DFT results

La2Nb2SiO9 (C2/m) / DFT-r2SCAN (remark: doubtful: two programs disagree under PBEsol) / mean electron mass 2.37 electron masses
zinc-blende CdSe (F-43m, No. 216), +1.6% biaxial strain parallel to (110) / HSE12s / mean electron mass 0.12 electron masses [expt.: CdSe (F-43m): electron mass = 0.119 m_e (film, doped, 10.5 nm, 4.2 K, cyclotron resonance)]
ilmenite NiTiO3 (R-3), at 8 GPa / DFT-r2SCAN / mean electron mass 1.91 electron masses
Al4As8B3Ga (Cm, No. 8) / DFT (LDA) / mean electron mass 0.14 electron masses
InAsF6 (R-3) / rSCAN / mean electron mass 0.77 electron masses
C14H4S12 (P-1, No. 2), -2% biaxial strain parallel to (001) / DFT (LDA) / mean electron mass 2.49 electron masses
CaO6PbSn2 (P4/mmm, No. 123) / PBEsol+D3 / mean electron mass 0.25 electron masses
RbScTe2 (R-3m) / MS1 / mean electron mass 0.67 electron masses
C4H10N4Se2 (P-1, No. 2), at p = 4 GPa / HSE06+D3 / mean electron mass 2.03 electron masses
Nb2Re2S7Te (Pm, No. 6), uniaxial strain ε = +1% along [010] / rVV10 (remark: doubtful: two programs disagree under rVV10) / mean electron mass 2.65 electron masses
HfS3Se3Zr2 (Cm, No. 8), -0.8% biaxial strain parallel to (001) / rev-vdW-DF2 (remark: doubtful) / mean electron mass 0.50 electron masses
AlGa4P3Sb2 (Imm2, No. 44) / DFT (LDA) (remark: doubtful) / mean electron mass 0.10 electron masses
C6H4ClAs3 (P-1) / rVV10 / mean electron mass 0.75 electron masses
N2OTi2 (Cmc2_1, No. 36) / MS0 / mean electron mass 0.96 electron masses
HgSe3TeZn3 (Imm2, No. 44) / DFT-r2SCAN / mean electron mass 0.08 electron masses
CsLiO4Os (I-4, No. 82) / vdW-DF3-opt1 / mean electron mass 7.72 electron masses